With rigid-ion Morse (force field), we obtain for ZrTiSi2O8 [Pmma] (2 + 2 superlattice) an average volume per atom of 10.6 A^3/atom.
Calculations on Al₄CrTi₄W [P4/m, tetragonal] with PET-OMat-S (machine-learned potential) yield an average volume per atom of 16.3 A^3/atom.
With PBEsol, we obtain for SnSb [Pmma] (1 + 1 superlattice) an average volume per atom of 27.6 A^3/atom. Measurements on SnSb (Fm-3m) find a volume of 28.79 Å³/atom (diffraction).
Calculations on Cr2CN [C2/m] (2 + 2 superlattice) with r2SCAN yield an average volume per atom of 8.2 A^3/atom.
Calculations on AlGaS₂Te [Imm2, orthorhombic] (1/1 superlattice) with r2SCAN (remark: doubtful: two programs disagree under PBEsol) yield an average volume per atom of 25.8 A^3/atom.
With optPBE-vdW, we obtain for AlAuZn [P4/mmm, tetragonal] (4/4 superlattice) an average volume per atom of 18.9 A^3/atom.
With PET-OMat-S (machine-learned potential), we obtain for HfCoPdIn [P4/nmm] an average volume per atom of 16.6 A^3/atom.
Calculations on AsB₂P [P4̄m2, tetragonal] (1/1 superlattice) with PBEsol yield an average volume per atom of 12.5 A^3/atom.
With r2SCAN, we obtain for B₄MoNbReV [Cm, monoclinic] (1/1 superlattice) an average volume per atom of 10.1 A^3/atom.
With HSE06, we obtain for Ir₂W [C2/m, monoclinic] an average volume per atom of 14.5 A^3/atom.
With PET-MAD-S 1.6 (machine-learned potential), we obtain for AgAu₃Cu₃In [P3m1, trigonal] (2/2 superlattice) an average volume per atom of 16.0 A^3/atom.
Calculations on HfZr3Ti3In [P-6m2] (1 + 1 superlattice) with PBEsol yield an average volume per atom of 20.0 A^3/atom.
With r2SCAN, we obtain for CaGePd₂Si [P4/nmm, tetragonal] an average volume per atom of 18.1 A^3/atom.
With r2SCAN, we obtain for Al₂AsBiH₂Rb₂ [Pc, monoclinic] (2/2 superlattice) an average volume per atom of 26.0 A^3/atom.
Calculations on MoIr2Ga [P4/mmm] with PET-OMat-S (machine-learned potential) yield an average volume per atom of 14.6 A^3/atom.
Calculations on ZnSiSbAs [I212121] (1 + 1 superlattice) with PET-OMat-S (machine-learned potential) yield an average volume per atom of 25.2 A^3/atom.
Calculations on AuCdTi₂ [P2₁/m, monoclinic] (4/4 superlattice) with PBEsol yield an average volume per atom of 17.2 A^3/atom.
Calculations on MgSiAsP [P-4] (2 + 2 superlattice) with r2SCAN+D4 yield an average volume per atom of 21.8 A^3/atom.
Calculations on BeCd₂SSe₂ [Imm2, orthorhombic] with PBEsol yield an average volume per atom of 22.9 A^3/atom.
With PBEsol, we obtain for ordered HfZr₀.₅Ti₀.₅N [P2/m, monoclinic] (2/2 superlattice) an average volume per atom of 14.7 A^3/atom.
Calculations on Au₄LuMg₂YZn₄ [P2/c, monoclinic] (2/2 superlattice) with r2SCAN yield an average volume per atom of 18.6 A^3/atom.
With PBEsol0, we obtain for B1 magnesia an average volume per atom of 9.1 A^3/atom. Experiment gives it a volume of 9.34 Å³/atom (diffraction).
Calculations on MoNb₂S₈Zr [Cm, monoclinic] with rev-vdW-DF2 yield an average volume per atom of 19.6 A^3/atom.
With PBEsol, we obtain for Zn2SeS [P3m1] (2 + 2 superlattice) an average volume per atom of 20.8 A^3/atom.